DFT results

At the r2SCAN+rVV10 level, BaI2O6 (C2/c) shows a modulus of elasticity in shear of 20 GPa and a tensile modulus of 48 GPa. According to r²SCAN, InSbO4 (P21/c) has an enthalpy of formation of -1.72 eV/atom. At the HSE06 level, AlTl3Si2Te6 (P-31c) shows a calculated bandgap of 1.22 eV. According to r2SCAN+rVV10, the (100) face of PtGeSe (P213) has a surface energy γ of 1.31 J/m^2. According to r2SCAN+rVV10, the (130) face of MgSrBaP2 (Cmc21) has a surface energy γ of 0.73 J/m^2. At the r²SCAN level, V5Ge3 (P63/mcm) shows a dω/dP of the highest-frequency Γ-point mode of 4.82 cm⁻¹ per GPa, a mode Grüneisen parameter γ_i for the highest zone-centre optical mode of 1.69, a Raman pressure coefficient ∂ω/∂p (highest-frequency Raman line) of 4.01 cm⁻¹ per GPa, a bulk modulus under hydrostatic pressure of 121 GPa, a maximum zone-center phonon frequency without the nonanalytic correction of 347 cm⁻¹ and a blueshift of the highest-frequency Raman-active mode under 1% linear compression of 14.6 cm⁻¹. According to r²SCAN, Ru2Ti3O11 (P-1) has an atomic volume of 10.7 Å3/atom. At the r2SCAN+rVV10 level, the (110) face of ClF8P (P-1) shows a valence band maximum below the vacuum level of 9.54 eV. According to r²SCAN, Na2Nd3Te2Se3 (R3m) (remark: 4f moments left out) has a magnetic moment per atom of 0.00 μ_B/atom. At the HSE06 level, ilmenite-type VCuO3 (R-3) shows a calculated smallest valence-to-conduction band separation at the same k-point of 1.84 eV, a ρ_calc of 5.29 g cm⁻³ and a formation energy with respect to competing phases of 123 meV per atom. At the r2SCAN+rVV10 level, TlSbSe2 (P21/c) shows an atomic volume of 29.6 Å3/atom. In the lab, TlSbSe2 (Cmmm) shows a volume of 28.21 Å³/atom (diffraction). According to r2SCAN+rVV10, harmonic, SbAsO4 (P21/m) has a lowest zone-center optical phonon frequency from r2SCAN (imaginary modes shown as negative) of 39 cm⁻¹, a r2SCAN wavenumber of the highest optical mode at Γ excluding the non-analytical term of 899 cm⁻¹, a DFT (r2SCAN) frequency of the lowest-lying period-doubling lattice mode (imaginary taken as negative) of -51 cm⁻¹, a r2SCAN most negative phonon frequency (0 if no imaginary modes) of -51 cm⁻¹ and a highest frequency in the r²SCAN phonon dispersion of 944 cm⁻¹. At the r2SCAN+U level, VFe2O5 (C2/c) shows a lowest optical phonon frequency ω_opt(Γ) of 152 cm⁻¹. According to r²SCAN, BeMnB3 (P21/m) has a modulus of elasticity in shear of 199 GPa and a tensile modulus of 469 GPa. At the r2SCAN+rVV10 level, As2Te2Se (P21) shows a bulk modulus B of 20 GPa. According to r²SCAN, Tl2ZnSiP4 (I-42m) has a magnetic moment per atom of 0.00 μ_B/atom. At the r²SCAN level, β-Eu2SiO4 shows a magnetic moment per atom of 2.00 μ_B/atom. Measurements on Eu2SiO4 (orthorhombic, Pnma) find a saturation moment per atom of 1.86 μB (single crystal, 0 K). At the r²SCAN level, ZrLu2N3 (I4/mmm) shows a ρ_calc of 10.49 g cm⁻³, a formation energy with respect to competing phases of 7 meV per atom, a cohesive energy of 6.83 eV/atom and a density of states at the Fermi level of 0.17 per eV per atom. At the Boltzmann equation in PET-OMat, on a structure that the potential relaxed and DFT didn't, with U's mass set to 175 level, VUB2O6 (R-3) (temperature: 300, grain: 50, mass of: U, mass: 175.0) shows an off-diagonal share of the phonon thermal conductivity at 300 K (BTE, machine-learned force field, mass of one atomic species changed) of 3.13 %, a Γ_4ph/Γ_total of heat-carrying modes (300 K, MLIP-based BTE, modified mass for one element) of 6.8 %, a κ-weighted median phonon MFP at 300 K with mass substitution on one element (Boltzmann transport, ML force field) of 56.2 nm, a κ_lat(300 K) along the a axis from the BTE with MLIP force constants and mass substitution on one element of 9.01 W/m·K, a lattice thermal conductivity along the b axis at 300 K from the Boltzmann transport equation using a machine-learning potential with the atomic mass of one element changed of 9.01 W/m·K and a lattice thermal conductivity along the c axis at 300 K (BTE, machine-learning potential) with the atomic mass of one element changed of 8.81 W/m·K. At the r2SCAN+DMFT at 600 K with a fixed double counting, paramagnetic, from the conductivity under 0.5 eV level, CoMnGe (Pnma) (double counting: fixed, bands: r2scan, kelvin: 600, wavelength: 5000) shows a DMFT plasma energy from the partial conductivity sum rule with a cutoff of 0.5 eV of 3.26 eV. According to Boltzmann equation in PET-MAD, on a structure that the potential relaxed and DFT didn't, Hg3MoO6 (R-3) (temperature: 300) has an off-diagonal fraction κ_OD/κ_L at 300 K (phonon Boltzmann transport, MLFF) of 21.25 %, a proportion of heat-carrying phonon scattering due to 4-phonon interactions at 300 K (Peierls-Boltzmann equation, machine-learning force field) of 20.3 %, a κ-weighted median phonon MFP (MLIP, BTE, 300 K) of 3.8 nm, a κ_L along a at 300 K (MLIP, BTE) of 2.03 W/m·K, a κ_L along b at 300 K (BTE, MLIP) of 2.03 W/m·K and a lattice thermal conductivity along [001] at 300 K obtained by solving the BTE with MLIP force constants of 1.63 W/m·K. At the HSE06 level, Mn3GeO8 (C2/m) shows a magnetic moment per atom of 0.00 μ_B/atom. According to r2SCAN+rVV10, Ir2Tb2Li (Immm) has a modulus of elasticity in shear of 38 GPa and a tensile modulus of 100 GPa. At the r2SCAN, of the electrons alone, at long wavelengths level, Sc2C3N6 (R-3c) shows a birefringence of 0.711 and an optical refractive index of 2.078. According to Meep, on r2SCAN+U with the gap of HSE06, MoZrLi2O6 (R3) has an extinction ratio of the wire grid at 248 nm of 45.4 dB and a wire-grid transmittance T at λ = 248 nm of 38 %. At the r²SCAN level, the (111) face of CrVB2 (Amm2) (without spin polarization) shows a surface energy γ of 3.12 J/m^2. According to HSE06, InZnPS (R3m) has a calculated bandgap of 1.70 eV. At the HSE06 level, CuPN2 (I-4m2) shows a calculated smallest valence-to-conduction band separation at the same k-point of 2.99 eV. According to G₀W₀@r2SCAN (with r2SCAN's spin-orbit coupling added), CaHfB2O6 (R-3) has a minimum vertical band gap from one-shot GW with spin-orbit coupling of 8.26 eV and a calculated direct QP gap minus fundamental QP gap (G_0W_0, SOC included) of 0.00 eV. At the HSE06 level, monoclinic LaS2 (carriers: electrons) shows a smallest principal electron effective mass (HSE06) of 0.33 m₀, a HSE06 electron effective mass along the heaviest direction of 0.57 m₀, a HSE06 electron DOS mass of 0.40 m₀, an assured electron density-of-states effective mass (HSE06) of 0.40 m₀, an electron Fermi-surface complexity factor calculated with the HSE06 hybrid functional of 1 and an assured N_v*K* for electrons (HSE06) of 1. At the r²SCAN level, the (02-21) surface of BeGaBO4 (R3) shows a surface energy γ of 1.52 J/m^2. At the r²SCAN level, the (0001) surface of ThBeSi (P63/mmc) shows a surface energy γ of 2.04 J/m^2.